DFT results

## vanadium aluminum oxide VAlO3 [No. 148]
DFT (PBE) results
magnetic moment: 0.4 μ_B/atom

## BiSbSe2Te [R3m], sheet, 1 layer
TPSS results
electron affinity: 4.7 eV

## zirconium tin sulfide ZrSnS4 [No. 10]
PBE+D3(BJ) results
remark: doubtful
GH: 19.87 GPa
modulus of elasticity (Hill average): 49.90 GPa
ν_VRH: 0.256

## C15 HfZn2 [No. 227], In substitutional on Zn, 1 in 16
DFT (PBEsol) results
remark: doubtful: it includes the strain energy of another functional's geometry
substitution energy E_sub: 0.5 eV

## Al2In2BP5 [Cm]
r2SCAN meta-GGA results
smallest interatomic separation: 1.990 Å

## Rh-Co-Ni-Ti compound Rh2CoNiTi4 [No. 123]
DFT-LDA results
remark: doubtful: it includes the strain energy of another functional's geometry
enthalpy of formation: -0.6 eV per atom

## InAl2Se2S, isolated sheet
r2SCAN meta-GGA results
remark: doubtful
electron affinity: 3.8 eV

## zinc cadmium oxide ZnCd3O4 [No. 215]
HSE06 hybrid DFT results
calculated largest Eg near the Fermi energy: 1.212 eV
calculated HOMO-LUMO gap: 1.212 eV
experiment: ZnCd3O4 (alloy, Fm-3m): optical gap = 2.8 eV

## zinc-blende GaAs (110) surface [No. 216], 10.1 Å film
PBE+D3(BJ) results
specific surface energy: 0.8 J/m²
experiment: surface energy = 0.86 J/m² (zinc-blende, (110) face)

## Cu-In-Al compound Cu2InAl3 [No. 42], (110) facet, 6.5 Å film
DFT (PBE) results
remark: doubtful
mean density of states in a window of roughly ±0.2 eV centred on EF: 0.288 states/eV per atom

## rock-salt SrTe [No. 225]
r2SCAN meta-GGA results
unit-cell parameter a: 6.703 Å
density: 4.747 g/cm3
mean NN distance: 3.351 Å
smallest interatomic separation: 3.351 Å
experiment: a = 6.66 Å (cF8), density = 4.83 g/cm³ (rock-salt)

## V-Pt-Ni compound VPtNi [No. 44], (010) facet, 3.7 Å film
DFT (PBE) results
mean NN distance: 2.423 Å
film thickness measured between the outermost atomic centers: 1.847 Å
smallest interatomic separation: 2.370 Å